How well do first-principles methods describe ZnAl2Se4 (I-4)?

Lattice constant c
- calculated, DFT-PBE: 10.98 Å
- calculated, DFT (r2SCAN): 10.89 Å
- calculated, DFT-PBEsol: 10.83 Å
- measured: 10.9 Å (defect chalcopyrite, 298 K)
- measured: 10.8 Å (defect chalcopyrite, 298 K)
- measured: 10.889 Å (X-ray diffraction)
- measured: 10.89 Å (powder X-ray diffraction)

Volume
- calculated, PBEsol+D3: 23.33 Å³/atom
- calculated, vdW-DF-cx: 23.65 Å³/atom
- calculated, DFT (LDA): 22.77 Å³/atom
- calculated, DFT (r2SCAN): 24.18 Å³/atom
- calculated, DFT-PBEsol: 23.57 Å³/atom
- calculated, PET-OMAD-S (machine-learned potential): 23.53 Å³/atom
- calculated, SevenNet-0 (machine-learned potential): 24.98 Å³/atom
- calculated, DFT-PBE: 24.85 Å³/atom
- calculated, r²SCAN+rVV10: 23.75 Å³/atom
- calculated, MS1: 24.62 Å³/atom
- calculated, rev-vdW-DF2: 24.27 Å³/atom
- calculated, HSE06+D3: 23.01 Å³/atom
- calculated, hybrid DFT (HSE06): 24.38 Å³/atom
- calculated, HSEsol: 23.52 Å³/atom
- measured: 23.58 Å³/atom (diffraction)

Lattice constant a
- calculated, DFT-PBE: 5.627 Å
- calculated, DFT (r2SCAN): 5.571 Å
- calculated, DFT-PBEsol: 5.519 Å
- measured: 5.556 Å (X-ray diffraction)
- measured: 5.5 Å (chalcopyrite type)